Task: estimate the r2SCAN result for Ag$_4$La$_3$Mg (P4/mmm).
Answer: density of states within about 0.4 eV of the Fermi energy 0.846 states/eV per atom

Q: What does r2SCAN give for phosphorus-site bismuth in Nb$_5$B$_2$P (Fmmm) (1 in 4)?
A: The density of states within about 0.4 eV of the Fermi energy is 0.282 states/eV per atom.

Task: estimate the rev-vdW-DF2 result for In substituting for Au in BaAuSn3 (I4mm) (1 in 5).
Answer: density of states within about 0.4 eV of the Fermi energy 0.358 states/eV per atom

Q: What does r2SCAN give for neutral selenium on the zirconium site in WC-type ZrSe (54-atom cell)?
A: The density of states within about 0.4 eV of the Fermi energy is 0.251 states/eV per atom.

Q: What does MS-PBEl give for a neutral carbon interstitial defect in InZn$_2$Y$_2$ (P4/mbm) (30-atom cell)?
A: The density of states within about 0.4 eV of the Fermi energy is 0.694 states/eV per atom.

Q: What does rev-vdW-DF2 give for Bi$_2$GaHf$_6$ (P$\bar{6}$2m)?
A: The density of states within about 0.4 eV of the Fermi energy is 0.385 states/eV per atom.

Task: estimate the r2SCAN+rVV10 result for RhFe$_7$ (R$\bar{3}$m).
Answer: density of states within about 0.4 eV of the Fermi energy 0.645 states/eV per atom, spin polarization around the Fermi energy -52.10 % and max. atomic spin moment m$_s$ 2.892 μB

Q: What does r2SCAN give for zinc-site tin (site 3 of 4) in Zn$_8$RhMg$_3$ (R3m) (3.12% Sn)?
A: The density of states within about 0.4 eV of the Fermi energy is 0.237 states/eV per atom.

Task: estimate the HSE06 result for Ga$_4$IrCa (Pmma).
Answer: density of states within about 0.4 eV of the Fermi energy 0.200 states/eV per atom

Task: estimate the OFR2 result for A15 PtV$_3$.
Answer: density of states within about 0.4 eV of the Fermi energy 1.187 states/eV per atom

Task: estimate the SG4 result for aluminum-site zinc (next to 4 Ag and 8 Al) in Al$_3$AgNi (I4mm) (1 in 15).
Answer: density of states within about 0.4 eV of the Fermi energy 0.399 states/eV per atom

Q: What does PBEsol give for ε-Fe2N (P-31m)?
A: The density of states within about 0.4 eV of the Fermi energy is 1.026 states/eV per atom, the spin polarization around the Fermi energy is -45.78 % and the max. atomic spin moment m$_s$ is 1.349 μB.
Measurements on Fe2N (Pbcn) find an ordered moment of 0.06 μB (for Fe, average moment per Fe).